According to DFT (PBE), cubic GdPtHgZn in F-43m has a volume per atom of 21 Å³/atom.

At the DFT-LDA level, Mg2ZnO3 in I4/mmm (-0.8% uniaxial strain along [100]) shows a volume per atom of 9 Å³/atom.

According to DFT (PBEsol), Ga2AlN3 in P3m1 (-0.8% biaxial strain in the (10-10) plane) has a volume per atom of 11 Å³/atom.

According to MACE-MPA-0 (machine-learned potential), orthorhombic HfVSe4 in Cmmm has a volume per atom of 24 Å³/atom.

According to DFT (PBE), trigonal NbV2O6 in P-3m1 has a volume per atom of 10 Å³/atom.

According to PET-MAD-S 1.6 (machine-learned potential), HfTiGeSi3 in C2 (+1.2% biaxial strain in the (001) plane) has a volume per atom of 16 Å³/atom.

According to PET-OMAD-S (machine-learned potential), tetragonal LaLuAl2O6 in I-42m (ε_[001] = +3.6%, uniaxial) has a volume per atom of 11 Å³/atom.

According to PBEsol+U, tetragonal ZrHfO4 in I-4m2 has a volume per atom of 14 Å³/atom.

According to rev-vdW-DF2, hexagonal WReS4 in P-6m2 has a volume per atom of 18 Å³/atom.

According to SevenNet-0 (machine-learned potential), Ru2Co2CuAl3 in P2/m (+3% biaxial strain in the (001) plane) has a volume per atom of 13 Å³/atom.

At the SevenNet-0 (machine-learned potential) level, orthorhombic Pb2LaTaO6 in Amm2 shows a volume per atom of 18 Å³/atom.

At the rigid-ion Morse (force field) level, tetragonal Sr3Ti2ZrO9 in P4/mmm (under 8 GPa) shows a volume per atom of 12 Å³/atom.

According to PET-OMAD-S (machine-learned potential), SnBiSbS4 in I-4m2 has a volume per atom of 24 Å³/atom.

According to DFT-LDA, tetragonal Ni2NBr in P-4m2 has a volume per atom of 14 Å³/atom.

At the DFT (PBE) level, monoclinic Zr3Si3N8 in Pm shows a volume per atom of 14 Å³/atom.

According to DFT (PBEsol), Sn3PtS8 in R-3m (-0.8% biaxial strain in the (0001) plane) has a volume per atom of 22 Å³/atom.

At the PET-OMAD-S+D3(BJ) (machine-learned potential) level, trigonal LaYO3 in P3m1 (ε_[11-20] = +1%, uniaxial) shows a volume per atom of 15 Å³/atom.

At the DFT-LDA level, orthorhombic PtSn4 in Ccce (biaxial ε_∥ = -1.5%, (001) plane) shows a volume per atom of 22 Å³/atom. In experiments on unstrained PtSn4 (Ccce), the volume is 23.39 Å³/atom (diffraction).

According to MACE-MPA-0 (machine-learned potential), tetragonal LiInO2 in P4/mmm (initial symmetry P4mm) has a volume per atom of 11 Å³/atom.

At the DFT (PBE) level, YInAlN3 in I4mm shows a volume per atom of 13 Å³/atom.

According to r2SCAN meta-GGA, monoclinic SiGe5N8 in Cc (biaxial ε_∥ = -2.4%, (001) plane) has a volume per atom of 12 Å³/atom.

According to SevenNet-0 (machine-learned potential), trigonal HfTa2C3 in P-3m1 (biaxial ε_∥ = -2.4%, (0001) plane) has a volume per atom of 11 Å³/atom.

At the MACE-MPA-0 (machine-learned potential) level, orthorhombic PdAg5Sn2 in Pmm2 shows a volume per atom of 19 Å³/atom.

According to MACE-MPA-0 (machine-learned potential), orthorhombic Cd5S3SeTe in Imm2 has a volume per atom of 29 Å³/atom.